Computed values

- C4Ge2Pb3Sn3 [Cm]: BEEF-vdW calculated band-gap energy 0.00 eV
- Hg3STe3Zn [R3m]: PBEsol (remark: doubtful: the gap is so narrow that the bands may be crossed or inverted) calculated band-gap energy 0.04 eV
- CGe4Si3 [Pm], -3.6% (100) biaxial strain: r²SCAN unit-cell parameter a 6.552 Å, length of lattice vector b 3.597 Å, unit-cell edge length c 6.290 Å, crystal density 4.558 g/cc, mean nearest-neighbour distance 2.163 Å, smallest first-neighbour distance of silicon 1.991 Å
- MgTe4Zn3 [P-43m], +1.5% (110) biaxial strain: HSE06 calculated smallest direct gap 2.128 eV [experimental value: unstrained MgTe4Zn3 (alloy, F-43m): band gap = 2.4 eV (UV-vis-NIR transmittance)]
- CuI2Rb3 [Immm], +1% (001) biaxial strain: MACE-MPA-0 (machine-learned potential) (remark: without LO-TO splitting) highest-frequency Γ mode without LO–TO splitting 77 cm⁻¹
- GeNiO3 [R3c]: PET-OMat-S (machine-learned potential) (remark: not the ground state) bulk modulus B 187 GPa
- Fe3NbRu3Ta2Ti3 [Cmm2]: r²SCAN calculated band-gap energy 0.00 eV
- O2S2Sb4SeTe [Cm], [010] axis strained by +2%, remaining dimensions unchanged: r2SCAN+D3(BJ) calculated smallest direct gap 1.098 eV